Computed values

monoclinic C5FeO5 (C2/c), pressurized to 1.5 GPa by r²SCAN+D3(BJ) -> maximum first-shell C–neighbour separation r_max 1.145 Å, dilatation ΔV/V -9.606 %
Ga4As3Sb (P-4m2), on the lattice of In4As3Sb by r2SCAN -> bulk modulus B 19 GPa
rhombohedral HgAg4As2 (R-3m) by PET-OMat-S (machine-learned potential) -> ΔEf 0.17 eV atom⁻¹
Rh3Ga (Fm-3m) by OFR2 -> D(E) averaged from about 0.2 eV below to about 0.2 eV above EF 1.260 states/eV per atom, ⟨vF⟩ 1.689 10⁵ m/s, spin polarisation of the electronic states near the Fermi level -32.81 %, maximum spin magnetic moment on a single atom 0.580 Bohr magnetons
CsMgIrCl6 (P312) by HSE06 (remark: doubtful) -> hole effective mass mh* harmonically averaged over directions 3.183 m_0
trigonal SrCaAg2AsP (P-3m1), (0001) in-plane biaxial strain of +1.5% by PBEsol -> mean atomic volume 22.5 Å³/atom
triclinic C6H10Cl4N4Ni (P-1) by HSE06+D3(BJ) -> calculated band gap 3.71 eV
In4GaN5 (I-4) by r2SCAN -> bulk modulus B 150 GPa
tetragonal Sc2OsAu (P4/mmm) by LDA -> mean atomic volume 17.0 Å³/atom
tetragonal Sc4Li3Zn (P4/mmm), same cell size and shape as Sc4Pd3Zn by PBEsol -> mean distance to the closest neighbouring atom 2.826 Å, Li-site bond length averaged over the 8 nearest neighbours 2.848 Å
cubic Ne (Fm-3m) by LDA -> calculated band gap 11.96 eV; vs expt.: Ne (Fm-3m): band gap = 21.58 eV (at an unstated temperature, by optical transmission, on a film)
Al6NP4As (P3m1) by r2SCAN -> volumetric mass density 2.721 g/cm³, mean distance to the closest neighbouring atom 2.253 Å, lattice parameter along the a axis 3.776 Å, lattice parameter c 18.52 Å, average first-shell bond length around the Al site 2.313 Å
triclinic C32H22CuN8O4S4 (P1), pressurized to 2 GPa by rVV10 -> net magnetization 0.01 μB per atom
ZnN3 (P21/c) by rev-vdW-DF2 -> mean atomic volume 14.2 Å³/atom
monoclinic ZrMoS4 (C2/m) by r²SCAN+rVV10 -> D(E) averaged from about 0.2 eV below to about 0.2 eV above EF 0.627 states/eV per atom
orthorhombic Cu3AsS3Se (Ama2) by vdW-DF2 (remark: doubtful: it includes the strain energy of another functional's geometry) -> relative energy vs. Cm ordering 2.283 meV/atom